Ag4In3 in I4/mmm by SOGGA => formation energy from the elements -0.04 eV atom⁻¹
C₂H₆O₆ in P2₁/c by MS1 (remark: doubtful: it includes the strain energy of another functional's geometry) => formation energy from the elements -1.00 eV atom⁻¹; vs experimental value: formation enthalpy = -1.056 eV/atom (298 K, combustion calorimetry)
Fe₃Pt₂ in P6₃/mmc by HSE06 => net magnetic moment μ 2.25 Bohr magnetons per atom
InGa2Al3N6 in P3m1, -0.75% biaxial strain in the (0001) plane by PBEsol => a-axis lattice constant 3.174 Å, c 15.72 Å, theoretical density 5.076 g cm⁻³, mean nearest-neighbor separation 1.920 Å, shortest In–X distance (X in the first shell) 2.061 Å, d_max from In to its first coordination shell 2.170 Å
PaAsSe in P4/nmm by PBEsol => bulk modulus B 107 GPa
Pt₅NiPdSi₂ in I-4m2, (001)-plane biaxial strain: +0.5% by r2SCAN => a-axis lattice constant 3.907 Å, c 18.73 Å, theoretical density 13.89 g cm⁻³, mean nearest-neighbor separation 2.431 Å, shortest Si–X distance (X in the first shell) 2.385 Å, d_max from Si to its first coordination shell 2.414 Å
BaZn₂As₂ in P-3m1, (0001)-plane biaxial strain: +2% by PET-OMAD-S (machine-learned potential) => total energy per atom referenced to zero strain 5.840 meV per atom, mean in-plane stress (negative in compression) 1.932 GPa
GeI₃F in Pnma, at 4.5 gigapascals by r²SCAN+D3(BJ) => electron band mass 0.61 m_e